Task: estimate the HSE06 result for Ba2BiFeS5 (space group Pnma).
Answer: calculated least direct gap 2.37 eV
Experiment gives it a band gap of 1.28 eV (orthorhombic Pnma, powder, UV-vis-NIR absorption).

Q: What does LDA give for euclase (BeAlSiO4(OH))?
A: The formation energy is -2.9 eV/atom.
When it is measured, the formation enthalpy is -2533 kJ/mol, or -2.9169 eV/atom (euclase, 298 K).

Q: What does optB86b-vdW give for rock-salt niobium carbide (remark: without LO-TO splitting)?
A: The highest zone-center phonon frequency is 530 cm-1.
In the lab, it shows a zone-centre TO phonon of 17 THz, or 567 cm⁻¹ (zone-centre optical mode, TO and LO not distinguished).

Q: What does an optimally tuned hybrid give for KSi2P3 (space group C2/c) (r²SCAN-relaxed geometry)?
A: The calculated least direct gap is 2.06 eV.

Task: estimate the r2SCAN+rVV10 result for CdI2-type vanadium(II) chloride (remark: in its own antiferromagnetic order).
Answer: net magnetic moment 0.0 μB/atom

Task: estimate the HSEsol result for monoclinic lithium carbonate.
Answer: volume 9 Å³/atom
In the lab, Li2CO3 (C2/c) shows a volume of 9.74 Å³/atom (diffraction).

Task: estimate the revTPSS result for body-centered cubic silver phosphate.
Answer: formation energy -1.0 eV/atom
In the lab, it shows a formation enthalpy of -990 kJ/mol, or -1.28 eV/atom (cubic, 298 K).

Task: estimate the r2SCANh result for antimonselite (antimony selenide).
Answer: volume 29 Å³/atom
Measurements on it find a volume of 27.09 Å³/atom (diffraction).